First-principles data

Q: What does vdW-DF give for Sc3B5N8 (P3m1, no. 156)?
A: The density of states within about 0.4 eV of the Fermi level is 0.281 states/eV per atom.

Q: What does WC give for NbTiSi4 (C2/m, no. 12) (lattice parameters set to ZrTiSi4 values)?
A: The density of states within about 0.4 eV of the Fermi level is 0.422 states/eV per atom.

Q: What does DFT-PBEsol give for TaNb2Co3 (P4/mmm, no. 123) (magnetic ordering: ferromagnetic)?
A: The density of states within about 0.4 eV of the Fermi level is 1.099 states/eV per atom, the spin polarisation near the Fermi level is -3.30 % and the largest spin moment on one atom is 1.423 μB.

Task: estimate the DFT-r2SCAN result for B2 MnAu (Pm-3m) (+3% biaxial strain in the (111) plane, other dimensions held).
Answer: density of states within about 0.4 eV of the Fermi level 0.431 states/eV per atom and largest spin moment on one atom 4.259 μB
Experiment gives unstrained MnAu (CsCl type, tetragonally distorted at room temperature, P4/mmm) an ordered moment of 4.6 μB (for Mn, extrapolated to 0 K).

Task: estimate the DFT (LDA) result for IrPtCo2Cu2 (P3m1, no. 156) (+1.5% strain along [0001], no Poisson relaxation).
Answer: density of states within about 0.4 eV of the Fermi level 1.052 states/eV per atom, spin polarisation near the Fermi level -43.03 % and largest spin moment on one atom 1.701 μB

Task: estimate the r²SCAN+rVV10 result for SbB5N6 (P-6m2, no. 187).
Answer: density of states within about 0.4 eV of the Fermi level 0.150 states/eV per atom

Task: estimate the DFT (LDA) result for ZrMoN2 (C2/m, no. 12) ((001) plane strained biaxially by +1.6%, remaining dimensions unchanged) (remark: doubtful: the average over energy may be far from the value at the Fermi level itself, and can even change the other way).
Answer: density of states within about 0.4 eV of the Fermi level 0.395 states/eV per atom

Task: estimate the DFT-r2SCAN result for delta-MoN (P63mc) (+1.6% biaxial strain in the (0001) plane, other dimensions held).
Answer: density of states within about 0.4 eV of the Fermi level 0.360 states/eV per atom and mean in-plane stress, positive in tension 10.97 GPa

Task: estimate the DFT-r2SCAN result for HfZrTi2Ge4Si4 (C222) (+1.5% uniaxial strain along [010]).
Answer: density of states within about 0.4 eV of the Fermi level 0.342 states/eV per atom, energy relative to the unstrained cell 3.393 meV/atom and uniaxial stress, positive in tension 4.854 GPa

Q: What does PBE+D3(BJ) give for Mo3ReS8 (Pmm2, no. 25) (uniaxial strain ε = -1% along [100])?
A: The density of states within about 0.4 eV of the Fermi level is 0.233 states/eV per atom, the energy relative to the unstrained cell is 1.098 meV/atom and the uniaxial stress, positive in tension is -1.915 GPa.

Task: estimate the DFT-PBEsol result for Ti2Ni (Fd-3m, no. 227) (uniaxial strain ε = +1.2% along [001]).
Answer: density of states within about 0.4 eV of the Fermi level 1.467 states/eV per atom, energy relative to the unstrained cell 0.759 meV/atom and uniaxial stress, positive in tension 1.329 GPa

Task: estimate the revPBE result for Zr3WGe3Si5 (P2) (+6.75% shear strain between [010] and [100]).
Answer: density of states within about 0.4 eV of the Fermi level 0.291 states/eV per atom

Task: estimate the DFT-PBE result for Pb6C5 (C2/m, no. 12) (lattice parameters set to Sn6C5 values).
Answer: density of states within about 0.4 eV of the Fermi level 0.329 states/eV per atom

Q: What does DFT-PBEsol give for Sn2GePb5 (P3m1) (-1.5% uniaxial strain along [0001])?
A: The density of states within about 0.4 eV of the Fermi level is 0.299 states/eV per atom, the energy relative to the unstrained cell is 1.026 meV/atom and the uniaxial stress, positive in tension is -0.741 GPa.

Q: What does r²SCAN+rVV10 give for LaFe4P12 (Im-3, no. 204) ((001) plane strained biaxially by +2.25%, remaining dimensions unchanged) (remark: doubtful)?
A: The density of states within about 0.4 eV of the Fermi level is 0.302 states/eV per atom.

Task: estimate the WC result for covellite cupric sulfide (P6_3/mmc, no. 194).
Answer: density of states within about 0.4 eV of the Fermi level 0.295 states/eV per atom

Q: What does DFT (LDA) give for NbW2MoS8 (Pmm2, no. 25) (+2% (010) biaxial strain)?
A: The density of states within about 0.4 eV of the Fermi level is 0.230 states/eV per atom, the energy relative to the unstrained cell is 12.16 meV/atom and the mean in-plane stress, positive in tension is 5.489 GPa.

Task: estimate the DFT-PBEsol result for HfTiCu2Ge2 (Cmcm, no. 63).
Answer: density of states within about 0.4 eV of the Fermi level 0.369 states/eV per atom and energy relative to the I4mm order 0.784 meV/atom

Task: estimate the DFT-r2SCAN result for Ru6PtNiSi4 (Pm, no. 6).
Answer: density of states within about 0.4 eV of the Fermi level 0.740 states/eV per atom

Task: estimate the DFT-PBE result for Hf3NbFe8 (P3m1, no. 156) (+1.6% strain along [0001], no Poisson relaxation).
Answer: density of states within about 0.4 eV of the Fermi level 1.009 states/eV per atom, spin polarisation near the Fermi level -7.39 %, largest spin moment on one atom 1.826 μB, energy relative to the unstrained cell 2.901 meV/atom and uniaxial stress, positive in tension 4.359 GPa

Q: What does DFT-PBEsol give for Hf4CN2 (Cmme, no. 67) (P = 5 GPa)?
A: The density of states within about 0.4 eV of the Fermi level is 0.462 states/eV per atom.

Task: estimate the vdW-DF result for HfTiSi2 (Pmc2_1, no. 26) (+4.5% (001) biaxial strain).
Answer: density of states within about 0.4 eV of the Fermi level 0.361 states/eV per atom

Q: What does SCAN give for Pt6Si5 (P21/m) (-3% uniaxial strain along [010])?
A: The density of states within about 0.4 eV of the Fermi level is 0.142 states/eV per atom.

Task: estimate the rev-vdW-DF2 result for W2Mo2Se3Te5 (Pm, no. 6) (uniaxial strain ε = +0.5% along [010]).
Answer: density of states within about 0.4 eV of the Fermi level 0.316 states/eV per atom, energy relative to the unstrained cell 0.261 meV/atom and uniaxial stress, positive in tension 0.512 GPa

Q: What does RPBE give for L12 MnZn3 (Pm-3m) (spins alternating (001) planes)?
A: The density of states within about 0.4 eV of the Fermi level is 0.430 states/eV per atom and the largest spin moment on one atom is 2.953 μB.
Experimentally, MnZn3 (α) has an ordered moment of 2.5 μB (for Mn, neutron diffraction).

Q: What does optB88-vdW give for W3ReS5Se3 (P3m1, no. 156)?
A: The density of states within about 0.4 eV of the Fermi level is 0.236 states/eV per atom and the largest spin moment on one atom is 0.001 μB.

Task: estimate the PBE+D3(BJ) result for TaWMo2Se8 (Pmm2, no. 25) (-2.4% (010) biaxial strain) (remark: doubtful).
Answer: density of states within about 0.4 eV of the Fermi level 0.300 states/eV per atom

Q: What does DFT-PBEsol give for PtPb4 (Ccce, no. 68)?
A: The density of states within about 0.4 eV of the Fermi level is 0.432 states/eV per atom.

Q: What does DFT-PBE give for Ti2PdSi3 (C222, no. 21)?
A: The density of states within about 0.4 eV of the Fermi level is 0.757 states/eV per atom.

Task: estimate the WC result for PdNi2 (I4/mmm) (no spin) (remark: doubtful).
Answer: density of states within about 0.4 eV of the Fermi level 2.049 states/eV per atom

Task: estimate the DFT (LDA) result for schafarzikite (FeSb2O4).
Answer: density of states within about 0.4 eV of the Fermi level 0.431 states/eV per atom, spin polarisation near the Fermi level -89.49 % and largest spin moment on one atom 3.369 μB
Measurements on FeSb2O4 (P42/mbc) find an ordered moment of 3.8 μB (for Fe, 4.2 K, neutron powder diffraction).

Q: What does r²SCAN+rVV10 give for Ta4WMo3N8 (C2/m, no. 12)?
A: The density of states within about 0.4 eV of the Fermi level is 0.382 states/eV per atom.